Computed values

Crystal	Symmetry	Functional	Remark	Result	measured
B20 PtAl	P213, no. 198	optB88-vdW//rev-vdW-DF2	-	formation energy -1.05 eV per atom	formation enthalpy = -47.95 kcal/mol (298 K)
rock-salt ScP	Fm-3m, no. 225	optB88-vdW//rev-vdW-DF2	not checked against measurements	formation energy (from solid Sc and black phosphorus) -1.61 eV per atom	-
Ti3O5	C2/m, no. 12	rev-vdW-DF2	not checked against measurements	formation energy -3.13 eV per atom	formation enthalpy = -2459 kJ/mol (298 K, Kubaschewski thermochemical tables)
Pd6P	P21/c, no. 14	optB88-vdW//rev-vdW-DF2	not checked against measurements; counts from a falsely ferromagnetic state of an element	formation energy (from solid Pd and black phosphorus) -0.28 eV per atom	-